First-principles data

AuCu2Al [F-43m] by RPA@r²SCAN → enthalpy of formation -0.21 eV atom⁻¹
NbNi3 [Pmmn] by DFT (r2SCAN) → enthalpy of formation -0.28 eV atom⁻¹ [observed: formation enthalpy = -130 kJ/mol, or -0.33 eV per atom (give or take 0.049, by calorimetry)]
Hf6SiAs2 [P3] by DFT (r2SCAN) → enthalpy of formation -0.82 eV atom⁻¹
Mn2Pt3Ni5 [P4/mmm] by MACE-MPA-0 (machine-learned potential) → enthalpy of formation -0.08 eV atom⁻¹
BaCu2Bi4 [Cmmm] by rev-vdW-DF2 → enthalpy of formation -0.13 eV atom⁻¹
C6H8B2Te4 [P-1] by r²SCAN+rVV10 (remark: doubtful: it includes the strain energy of another functional's geometry) → enthalpy of formation 0.11 eV atom⁻¹
Cs2LiMnCl6 [Fm-3m] by DFT (r2SCAN) → enthalpy of formation -1.90 eV atom⁻¹
ZrTiVN3 [P-3m1], 0% unlike-species pairs, P-3m1 ordering by DFT (r2SCAN) → enthalpy of formation -1.65 eV atom⁻¹
C7H4BrNS [P21] by SevenNet-0+D3(BJ) (machine-learned potential) → enthalpy of formation 0.00 eV atom⁻¹
Cd3HgZn6S10 [Pm] by hybrid DFT (HSE06) → enthalpy of formation -0.78 eV atom⁻¹
IrCu [Pm-3m] by hybrid DFT (HSE06) → enthalpy of formation 0.34 eV atom⁻¹
C13H6F4O4Se [P212121] by r²SCAN+D3(BJ) → enthalpy of formation -0.49 eV atom⁻¹
Au6NiBi [P4/mmm] by DFT-PBEsol → enthalpy of formation 0.09 eV atom⁻¹
Fe4Mn8In3Ga [Pm-3m] by DFT-PBEsol → enthalpy of formation 0.20 eV atom⁻¹
Mo6W5Ru [Immm] by PET-OMat-S (machine-learned potential) → enthalpy of formation 0.05 eV atom⁻¹
Ti2NbAl [P4/mmm] by DFT-PBEsol → enthalpy of formation -0.24 eV atom⁻¹
MnBSn [P21/m] by DFT-PBEsol → enthalpy of formation 0.20 eV atom⁻¹
RbAgC2 [P4/mmm] by RPA@r²SCAN → enthalpy of formation 0.30 eV atom⁻¹
K2PdS2 [Cmc21] by revTPSS (remark: doubtful: it includes the strain energy of another functional's geometry) → enthalpy of formation -0.88 eV atom⁻¹
Ca3GdNP2 [Immm] by DFT-PBEsol → enthalpy of formation -1.27 eV atom⁻¹
FeAs [I41md] by MS1 → enthalpy of formation -0.04 eV atom⁻¹ [observed: FeAs (westerveldite, Pnma): formation enthalpy = -43.51 kJ/mol, or -0.2255 eV/atom (298.15 K)]
proustite Ag3AsS3 by MACE-MPA-0 (machine-learned potential) → enthalpy of formation -0.11 eV atom⁻¹ [observed: formation enthalpy = -111.3 kJ/mol (powder, 298 K, high-temperature reaction calorimetry)]
HfSe [P63/mmc] by DFT-PBEsol → enthalpy of formation -1.20 eV atom⁻¹
K3SeO4F [I4/mcm] by hybrid DFT (HSE06) → enthalpy of formation -1.76 eV atom⁻¹
TaNi3Si5 [Imm2] by DFT (r2SCAN) → enthalpy of formation -0.31 eV atom⁻¹
Ba2In2P2O [I4/mmm] by SCAN (remark: doubtful: it includes the strain energy of another functional's geometry) → enthalpy of formation -0.97 eV atom⁻¹
TlSbTe2 [R3m] by DFT (r2SCAN) → enthalpy of formation -0.24 eV atom⁻¹
Nb2S5 [Pnma] by BLYP (remark: doubtful: it includes the strain energy of another functional's geometry) → enthalpy of formation -0.81 eV atom⁻¹
NiCu4Al5 [P3m1] by DFT (r2SCAN) → enthalpy of formation -0.12 eV atom⁻¹
Cu6SnGe [P4/mmm] by hybrid DFT (HSE06) → enthalpy of formation 0.00 eV atom⁻¹
V2InN [R3m] by DFT (r2SCAN) → enthalpy of formation -0.69 eV atom⁻¹
CaPbSn2O6 [Fm-3m] by DFT (r2SCAN) → enthalpy of formation -1.97 eV atom⁻¹